Computed values

Within LDA+SOC, BaAgAl₂ (R3̄m) is found to have an E_f of -0.2 eV atom⁻¹. Within PET-OMat-S+D3(BJ) (machine-learned potential), C₆F₆ (P2₁/c) is found to have an atomic volume of 13 Å³/atom. Experimentally, C6F6 (I41/a) has a volume of 12.62 Å³/atom (125 K, diffraction). Within r2SCAN, C₁₂H₈Br₂AuN₄ (P1̄) is found to have an atomic volume of 13 Å³/atom. Within vdW-DF3-opt2, L10 NbIr (under biaxial strain of -2.4% in the (100) plane, other dimensions fixed) is found to have a density of electronic states g(E) within roughly 0.2 eV on either side of the Fermi level of 0.757 states/eV per atom, a Fermi-surface average of vF of 6.578 10⁵ m/s, an energy relative to the unstrained structure of 40.92 meV per atom and an average of the two in-plane principal stresses (tension taken as positive) of -17.88 GPa.